tin carbide (SnC) (space group P6₃mc, #186); LDA; calculated energy gap: 1.03 eV
magnesium zinc oxide (MgZn₅O₆) (space group Cm, #8), biaxial ε∥ = -2.25%, (001) plane; RPBE+D3; calculated energy gap: 1.17 eV
Ge₂Y₂Te₅ (space group P3̄m1, #164); PBEsol; calculated energy gap: 0.84 eV
ordered TiSSe₀.₅Te₀.₅ (space group P3m1, #156), in the Mo₂S₂SeTe lattice; rev-vdW-DF2; calculated energy gap: 0.00 eV
Al₃PAsSb (space group Imm2, #44), in the Ga₃PAsSb lattice; HSE03; calculated energy gap: 1.65 eV
Ge4S5Te3 (space group Pm); LDA; calculated energy gap: 0.00 eV
gallium aluminum phosphide (Ga₂AlP₃) (space group I4̄m2, #119); GLLB-SC; calculated energy gap: 2.77 eV
L21 Rh₂MnSn; PBEsol; calculated energy gap: 0.00 eV
CoSc2SnO6 (space group P-6m2); PBE; calculated energy gap: 0.00 eV
zirconium oxide (ZrO₂) (space group P4₂/nmc, #137), [110] axis strained by +3.6%, remaining dimensions unchanged; HSE06; calculated energy gap: 5.33 eV; vs experiment: unstrained ZrO2 (tetragonal, P42/nmc): band gap 5.8 eV
ordered Ba₁.₅Sr₀.₅TiO₄ (space group Amm2, #38), in the Ba₃SrZr₂O₈ lattice; PBEsol; calculated energy gap: 1.67 eV
ordered In₀.₅Ga₀.₅N (space group P3m1, #156); GW (G0W0 from PBEsol); calculated energy gap: 0.74 eV; vs experiment: In0.5Ga0.5N (alloy, wurtzite, P63mc): band gap 1.75 eV (film, 295 K, optical absorption)
iron antimonide (Fe₃Sb) (space group Pm3̄m, #221); PBE; calculated energy gap: 0.00 eV
TiIrSi4 (space group R-3m); LDA; calculated energy gap: 0.00 eV
VMnC (space group I-4m2); PBEsol; calculated energy gap: 0.00 eV
lithium oxide (Li₂O) (space group Fm3̄m, #225), under an applied pressure of 1.5 GPa; HSE06@PBE; calculated energy gap: 6.71 eV; vs experiment: Li2O (Fm-3m) at ambient pressure: band gap 8.0 eV